Computed values

Task: estimate the DFT (r2SCAN) result for orthorhombic Ba2NiAlN3 (Pmc2_1).
Answer: mean atomic volume 17.9 Å³ per atom

Q: What does DFT (r2SCAN) give for Zr6MnRu3Ga2O2 (R-3m)?
A: The mean atomic volume is 15.6 Å³ per atom.

Q: What does DFT (PBEsol) give for tetragonal Mn2Ga2Sn3Si2 (I4/mmm)?
A: The mean atomic volume is 17.8 Å³ per atom.

Q: What does r2SCAN+U+rVV10 give for triclinic AuCr2SbO4 (P1)?
A: The mean atomic volume is 13.7 Å³ per atom.

Q: What does DFT (r2SCAN) give for Na2Mg3Pb2 (Ibam)?
A: The mean atomic volume is 26.2 Å³ per atom.

Experiment gives NiSi (Pnma) a volume of 12.15 Å³/atom (diffraction).
Task: estimate the DFT (r2SCAN) result for ε-FeSi-type nickel monosilicide.
Answer: mean atomic volume 11.1 Å³ per atom

Task: estimate the DFT (r2SCAN) result for YCr2Si2 (I4/mmm).
Answer: mean atomic volume 17.0 Å³ per atom

Q: What does DFT (r2SCAN) give for rhombohedral Y2ReFe3 (R-3m)?
A: The mean atomic volume is 17.1 Å³ per atom.